Compound; Symmetry; Case; Method; Volume [Å³ per atom]; experimental value
1T-TiTe2; P-3m1; +0.5% uniaxial strain along [1-100]; DFT (LDA); 25.4; unstrained TiTe2 (P-3m1): volume 26.76 Å³/atom (diffraction)
SrPbSO6; P312; -; vdW-DF2; 14.5; -
La2Ti4Co3Ir; Amm2, No. 38; -; PET-OMat-S (machine-learned potential); 18.5; -
Rh2CuAl; P4/mmm, No. 123; -; DFT-HSE06; 12.9; -